Computed values

Measurements on Ta3Sb (Pm-3n) find a volume of 18.24 Å³/atom (diffraction). According to BEEF-vdW, Ta3Sb (Pm-3m) has a V/N of 18.8 Å³/atom.